When Cu2O (space group Pn-3m) is calculated with PBEsol, the directionally averaged hole effective mass (harmonic mean) is 0.356 m_0. Experiment gives it a hole mass of 0.58 m_e (cuprite).
When AgNaO6Rb2Ti2 (space group C2) (+4.5% shear strain between [001] and [010]) is calculated with PBEsol (remark: doubtful), the directionally averaged hole effective mass (harmonic mean) is 3.872 m_0.
When ordered Sn1.5Ge1.5N4 (space group Pm) (-2% biaxial strain in the (001) plane) is calculated with PBEsol (remark: doubtful), the directionally averaged hole effective mass (harmonic mean) is 2.039 m_0.
When BiO2Rb (space group R-3m) is calculated with r²SCAN, the directionally averaged hole effective mass (harmonic mean) is 1.840 m_0.
We ran PBE on Al2N5Sc2Y (space group R3m) (at 3 GPa) and found that its directionally averaged hole effective mass (harmonic mean) is 0.436 m_0.
When Al2Ga3InN6 (space group R3) is calculated with LDA, the directionally averaged hole effective mass (harmonic mean) is 0.503 m_0.
We ran RPBE on Ag2AlGaO4 (space group C2/m) (on the lattice of Na2GaAlO4) (remark: doubtful) and found that its directionally averaged hole effective mass (harmonic mean) is 1.029 m_0.
We ran PBE on BrF5Li6 (space group P2/m) (at 6 GPa) (remark: doubtful) and found that its directionally averaged hole effective mass (harmonic mean) is 0.552 m_0.